First-principles data

MACE-MPA-0 (machine-learned potential) gives Ca2AuO2Br (R-3m) (remark: without LO-TO splitting) a top zone-centre optical mode of 494 1/cm. r2SCAN+D3(BJ)-ATM gives Cs2CdCl2Br2 (I4/mmm) (remark: without LO-TO splitting) a top zone-centre optical mode of 219 1/cm. DFT-PBEsol predicts that Al₂Ba₃MoO₉ (P3̄m1) (under 6 GPa pressure) (remark: without LO-TO splitting) has a top zone-centre optical mode of 769 1/cm. MACE-MPA-0 (machine-learned potential) gives AuCNb₂ (R3̄m) (+1.5% equibiaxial strain in (101̄0)) (remark: without LO-TO splitting) a top zone-centre optical mode of 458 1/cm. DFT-PBEsol gives T-yttrium orthoniobate (-0.75% uniaxial deformation along [001]) (remark: without LO-TO splitting) a top zone-centre optical mode of 784 1/cm. As measured, unstrained YNbO4 (M fergusonite (monoclinic), C2/c) has a highest zone-centre phonon of 815 cm⁻¹ (powder, Raman-active modes only, Raman spectroscopy). r2SCAN+D3(BJ) predicts that tungstenite (tungsten(IV) sulfide) (P6₃/mmc) (+2.25% uniaxial deformation along [112̄0]) (remark: without LO-TO splitting) has a top zone-centre optical mode of 439 1/cm. Experimentally, WS2 (P63/mmc) has a highest zone-centre phonon of 438 cm⁻¹ (at 300 K, by infrared reflectance, on a pressed pellet). DFT-r2SCAN gives GaIn₂Pb₃Sr₂Zn₂ (C2) (remark: without LO-TO splitting) a top zone-centre optical mode of 188 1/cm. DFT-r2SCAN gives CoMnRhSn (Pmmm) (remark: doubtful: it relaxed to a cell whose proportions differ from the given one's by over 8%; without LO-TO splitting) a top zone-centre optical mode of 249 1/cm.